Computed values

r²SCANh predicts that Cu<sub>16</sub>Mg<sub>8</sub>PbS<sub>8</sub>Se<sub>24</sub>Si<sub>7</sub> (Cm) has a theoretical E<sub>gap</sub> of 1.2 eV. r2SCAN gives CuInNd<sub>2</sub>S<sub>5</sub> (Pnma) (remark: 4f levels left out) a theoretical E<sub>gap</sub> of 1.2 eV. r2SCAN gives Ruddlesden–Popper Sr3Ti2O7 (I4/mmm) a theoretical E<sub>gap</sub> of 2.3 eV. Experimentally, it has a band gap of 3.22 eV (powder, photoelectrochemical photocurrent spectrum). HSE06 gives O<sub>2</sub>Te (C2/c) a theoretical E<sub>gap</sub> of 3.4 eV. In experiments on O2Te (α, P41212), the optical gap is 3.75 eV. HSE06 gives CaPtSiO5 (P212121) a theoretical E<sub>gap</sub> of 2.8 eV. r2SCAN gives AlNiTa (F-43m) a theoretical E<sub>gap</sub> of 0.3 eV. r²SCAN+U predicts that As<sub>2</sub>CsMnNaO<sub>6</sub> (Pc) has a theoretical E<sub>gap</sub> of 3.0 eV. r2SCAN gives CsMg(BF4)3 (R-3) a theoretical E<sub>gap</sub> of 8.7 eV. r²SCANh predicts that PdS<sub>15</sub>Sc<sub>32</sub>Se<sub>32</sub> (Cm) has a theoretical E<sub>gap</sub> of 1.5 eV. HSE06 gives CaYMgNbO6 (P21) a theoretical E<sub>gap</sub> of 5.4 eV. HSE06 gives Nb<sub>2</sub>S<sub>5</sub>Se (P-1) a theoretical E<sub>gap</sub> of 1.1 eV. r2SCAN gives CN<sub>4</sub>Ti<sub>5</sub> (R-3m) a theoretical E<sub>gap</sub> of 0.0 eV. r2SCAN gives Al<sub>3</sub>Ca<sub>8</sub> (P-1) a theoretical E<sub>gap</sub> of 0.0 eV. r2SCAN gives NaRh<sub>4</sub>Si<sub>3</sub> (P4/mmm) a theoretical E<sub>gap</sub> of 0.0 eV. r2SCAN gives MgZrNb2Al3 (P-6m2) a theoretical E<sub>gap</sub> of 0.0 eV. HSE06 predicts that AsOSmZn (P4/nmm) (remark: 4f levels left out) has a theoretical E<sub>gap</sub> of 1.8 eV. Experiment gives AsOSmZn (P4/nmm) a band gap of 1.9 eV (optical). r2SCAN predicts that O<sub>12</sub>ReSm<sub>6</sub> (R-3) (remark: 4f levels left out) has a theoretical E<sub>gap</sub> of 0.5 eV. HSE06 gives MgNi<sub>2</sub>O<sub>4</sub> (I4<sub>1</sub>/amd) a theoretical E<sub>gap</sub> of 2.0 eV. r²SCAN+rVV10 gives BiRbSn (P6<sub>3</sub>mc) a theoretical E<sub>gap</sub> of 0.1 eV. HSE06 with spin-orbit coupling predicts that BiKPb<sub>2</sub>S<sub>2</sub>Se<sub>2</sub> (C2/m) has a theoretical E<sub>gap</sub> of 0.8 eV. HSE06 gives LiTlBa2Mg4W2O8(PO4)4 (C2) a theoretical E<sub>gap</sub> of 4.0 eV. r2SCAN predicts that Y2Si(AsF6)4F6 (C2/m) has a theoretical E<sub>gap</sub> of 6.2 eV. r²SCAN+rVV10 gives 1T-VSe2 (P-3m1) (no spin) a theoretical E<sub>gap</sub> of 0.0 eV. HSE06+D3 gives H<sub>4</sub>In<sub>3</sub>O<sub>8</sub>Tl (P-1) a theoretical E<sub>gap</sub> of 2.8 eV.